First-principles data

AsNa3Se3 (P2_13), +1.2% biaxial strain parallel to (001) by DFT-LDA => reciprocal of the direction-averaged inverse hole effective mass 2.122 m₀
La4NiO8Pd (C2/m), at a pressure of 1.5 GPa by DFT (PBE) (remark: not the ground state) => d_max from Ni to its first coordination shell 2.184 Å, change in cell volume -2.138 %
CSi (P6_3/mmc), at a pressure of 4 GPa by rev-vdW-DF2 => volume per atom 13 Å^3/atom [observed: CSi (27-layer polytype, R3m) at ambient pressure: volume 10.34 Å³/atom (diffraction)]
AlPS4 (P-42c), biaxially strained by +2.4% in the (001) plane, cell otherwise fixed by PBE+D3(BJ) (remark: without LO-TO splitting) => highest-frequency Γ mode without LO–TO splitting 569 1/cm